Task: estimate the r2SCAN result for a F$_{\mathrm{H}}$ center in CeIrAlH$_2$ [P6$_3$/mmc] (1 out of 12) (remark: doubtful: it includes the strain energy of another functional's geometry).
Answer: substitution energy -2.7 eV

Task: estimate the r2SCAN result for Sc$_3$In$_2$Se$_6$ [C2/m].
Answer: formation energy -1.5 eV/atom

Task: estimate the r2SCAN result for a Hf$_{\mathrm{i}}$[0] center in ordered Hf$_{0.5}$Ti$_{0.5}$MoN [Pm] (24-atom simulation cell) (remark: doubtful: the average over energy may be far from the value at the Fermi level itself, and can even change the other way).
Answer: density of states within about 0.4 eV of the Fermi level 0.462 states/eV per atom

Q: What does HSE06 give for the (111) surface of K2NiF6 [Fm-3m] (14.0 Å film)?
A: The surface energy is 0.1 J/m2.

Q: What does r2SCAN+SOC give for a Ca$_{\mathrm{Pt}}$[0] center (site 1 of 2) in CaPt$_2$ [P6$_3$/mmc] (36-atom simulation cell)?
A: The density of states within about 0.4 eV of the Fermi level is 0.504 states/eV per atom.

Task: estimate the LDA result for an Ag$_{\mathrm{Cd}}$ center in CdIn$_2$O$_4$ [I4$_1$/amd] (1 out of 4) (remark: doubtful: it includes the strain energy of another functional's geometry).
Answer: substitution energy 3.2 eV

Q: What does PET-OMAD-S (machine-learned potential) give for a V$_{\mathrm{Hf}}$[0] center in Hf$_6$Zr$_2$N [Fm-3m] (36 atoms per supercell, pure elements as reference)?
A: The formation energy is 2.6 eV.

Q: What does HSE06 give for an As$_{\mathrm{S}}$ center (site 3 of 4) in a sheet of ordered Sn$_{0.75}$Ge$_{0.25}$SSe (1 out of 12)?
A: The theoretical widest gap near the Fermi level is 1.036 eV and the theoretical gap between filled and empty levels is 0.000 eV.

Task: estimate the MS0 result for ordered TlAl$_{0.5}$Ga$_{0.5}$Se$_2$ [I-42m].
Answer: volume 27 Å³/atom

Task: estimate the PBEsol result for a C$_{\mathrm{B}}$ center in Cr23C6-type Fe$_{23}$B$_6$ (1 out of 6).
Answer: spin polarisation near the Fermi level -5.05 % and largest spin moment on one atom 2.492 μB

Q: What does PET-OMat-S (machine-learned potential) give for HfTi$_2$Si$_2$ [P4/mbm]?
A: The formation energy is -0.7 eV/atom.

Task: estimate the PBEsol result for LaIrRhAs2 [P4/nmm].
Answer: volume 18 Å³/atom

Task: estimate the r2SCAN result for ordered FeCoSi$_{0.25}$Ge$_{0.75}$ [Pm].
Answer: density 8.273 g/cm³, mean distance to the nearest neighbour 2.386 Å, lattice constant a 4.978 Å, lattice constant b 3.932 Å, lattice constant c 7.231 Å and β of the conventional cell 90.60 °

Q: What does WC give for a Ta$_{\mathrm{Zr}}$ center (14-fold site) in kappa-phase Zr$_9$Mo$_4$O$_3$ (1 out of 18)?
A: The density of states within about 0.4 eV of the Fermi level is 0.703 states/eV per atom.

Q: What does MS-PBEl give for the (100) surface of Rb2TiCl4Br2 [I4/mmm] (14.3 Å film)?
A: The ionization potential is 6.8 eV.

Q: What does GAM give for LaYMg5Cd [P4/mmm]?
A: The formation energy is -0.1 eV/atom.

Task: estimate the SOGGA result for Re substituting for Mo (14-fold site) in TiNb2Mo4Al [R-3m] (1 in 16).
Answer: density of states within about 0.4 eV of the Fermi level 0.932 states/eV per atom

Task: estimate the PBEsol result for La$_2$BiTe [R-3m].
Answer: density of states within about 0.2 eV of the Fermi level 0.491 states/eV per atom, mean Fermi velocity 5.358 10⁵ m/s, shear modulus (Hill average) 28.84 GPa, Young's modulus (Hill average) 74.04 GPa, elastic constant C11 95.38 GPa and elastic constant C12 29.79 GPa

Q: What does PBEsol give for KCrOsO$_6$(11-20) surface [P312] (10.2 Å thin film) (remark: not the ground state)?
A: The largest spin moment on one atom is 1.586 μB.

Task: estimate the GW (G0W0@r2SCAN) result for Li$_{10}$CuAgO$_8$ [C2/m].
Answer: median energy of the optical transitions 7.355 eV

Q: What does r2SCAN+SOC give for the (101) surface of Sr4Ca3 [I4/mmm] (9.1 Å film) (remark: doubtful: it includes the strain energy of another functional's geometry)?
A: The surface energy is 0.4 J/m2.

Task: estimate the r2SCAN result for the (10-10) surface of Sc3RuCo2Sn3 [P-62m] (6.4 Å film).
Answer: density of states within about 0.2 eV of the Fermi level 0.690 states/eV per atom, spin polarisation near the Fermi level -22.09 % and largest spin moment on one atom 1.147 μB

Task: estimate the HSE06 result for a V$_{\mathrm{Ir}}$[0] center in NbIrCu$_4$ [F-43m] (24-atom simulation cell).
Answer: density of states within about 0.4 eV of the Fermi level 0.327 states/eV per atom

Task: estimate the HISS result for Zn3V2O8 [R-3m].
Answer: theoretical band gap 5.3 eV
When Zn3V2O8 (Cmce) is measured, the band gap is 2.96 eV (powder, UV-vis absorption edge with integrating sphere).

Q: What does SevenNet-0 (machine-learned potential) give for Sr3PbSb2O [I4mm]?
A: The highest zone-centre vibration of the computed cell is 272.2 cm⁻¹.

Q: What does SevenNet-l3i5 (machine-learned potential) give for ReGa$_3$(100) surface [P4$_2$/mnm] (6.5 Å thin film)?
A: The surface energy is 1.4 J/m2.

Task: estimate the HSE06 result for a V$_{\mathrm{Sn}}$[0] center in Ag$_2$SnBiTe$_4$ [P2/m] (32-atom simulation cell).
Answer: density of states within about 0.4 eV of the Fermi level 0.314 states/eV per atom

Task: estimate the PBEsol result for a F$_{\mathrm{i}}$[0] center in λ-MnO$_2$ (24-atom simulation cell) (remark: not the ground state).
Answer: theoretical gap between filled and empty levels 0.000 eV

Task: estimate the HSE12s result for CaSc$_2$In$_3$ [P4/mmm].
Answer: theoretical band gap 0.0 eV

Q: What does PBEsol give for AgInSn(110) surface [F-43m] (7.0 Å thin film)?
A: The density of states within about 0.2 eV of the Fermi level is 0.638 states/eV per atom.

Task: estimate the HSE06 result for the (100) surface of CoPtNi2 [I-4m2] (7.2 Å film) (remark: doubtful: the run may have ended in a false, metastable or unconverged electronic or spin state).
Answer: magnetic moment 1.2 μB/atom

Q: What does r2SCAN give for Ag$_4$Sn$_2$Se$_5$(10-11) surface [R-3m] (7.2 Å thin film)?
A: The mean distance to the nearest neighbour is 2.611 Å, the distance between the film's outermost nuclei is 6.388 Å and the shortest distance between two atoms is 2.511 Å.